Simulation summary

[r2SCAN+rVV10] SiMnSe4 (space group No. 12): magnetic moment per atom = 0.5 μ_B/atom
[DFT (PBEsol)] CrV2Te4 (space group Cm) (remark: doubtful: a reported test of magnetic order or of stability may not show what is said of it): magnetic moment per atom = 0.5 μ_B/atom
[N12] W2AlC (space group No. 194): cell volume per atom = 13 Å³ per atom
[PET-OMAD-S (machine-learned potential)] MgPb4S3Se2 (space group I4/mmm): cell volume per atom = 26 Å³ per atom
[LDA (VWN)] ordered W0.5Mo0.5 (space group No. 35): density of states within about 0.2 eV of the Fermi energy = 0.582 states/eV per atom
[DFT (PBEsol)] chalcopyrite CuAlSe2 (space group I-42d), +1% uniaxial strain along [001], other dimensions held: effective mass of electrons = 0.11 m_e
[PBEsol+DMFT] V2Ag5 (space group No. 139), lattice fixed to that of Ti2Ag5: maximum long-time d-shell magnetic moment in the paramagnetic phase = 0.781 μB, largest instantaneous d-electron local moment = 2.083 μB, quasiparticle mass renormalization = 1.623
[LAK] Ag2CaSiS4 (space group No. 31) (remark: doubtful: it includes the strain energy of another functional's geometry): formation energy from the elements = -1.0 eV atom⁻¹
[optB88-vdW] PtGe2O4 (space group No. 14): computed bandgap = 0.3 eV
[r2SCAN meta-GGA] UIr3B2 (space group P6/mmm), +0.5% uniaxial strain along [0001]: cell volume per atom = 14 Å³ per atom; vs experiment: unstrained UIr3B2 (P6/mmm): volume = 13.24 Å³/atom (diffraction)
[r2SCAN meta-GGA] ordered Al0.5Ga0.5Te (space group No. 129), (001) biaxial strain, ε = -1.5%: energy relative to the unstrained structure = 4.420 meV per atom, average in-plane stress (tensile positive) = -2.054 GPa
[r2SCAN+rVV10] Sr3TiPbO7 (space group I4mm): formation energy from the elements = -2.7 eV atom⁻¹
[SCAN] CaCdZnSi2 (space group No. 119) (remark: doubtful: it includes the strain energy of another functional's geometry): formation energy from the elements = -0.2 eV atom⁻¹
[HSE06 hybrid DFT] KLiMg3O4 (space group No. 8): volumetric mass density = 2.734 g/cm^3, avg. NN distance rNN = 2.038 Å, unit-cell parameter a = 11.40 Å, lattice parameter b = 3.388 Å, cell length c = 7.976 Å, lattice parameter β (conventional cell) = 133.8 °
[DFT (PBEsol)] SrZnSi (space group No. 187): elastic tensor component C13 = 22.58 GPa, elastic tensor component C33 = 87.47 GPa, elastic tensor component C44 = 32.84 GPa, ν_VRH = 0.209, speed of sound (longitudinal, polycrystalline) = 5.018 km/s, transverse elastic wave velocity in the polycrystal = 3.044 km/s
[DFT (PBEsol)] Mn2Pt3Pd3 (space group No. 1), lattice fixed to that of Mn2Pt3Ni3: density of states within about 0.4 eV of the Fermi energy = 0.852 states/eV per atom, maximum local spin moment = 3.007 μB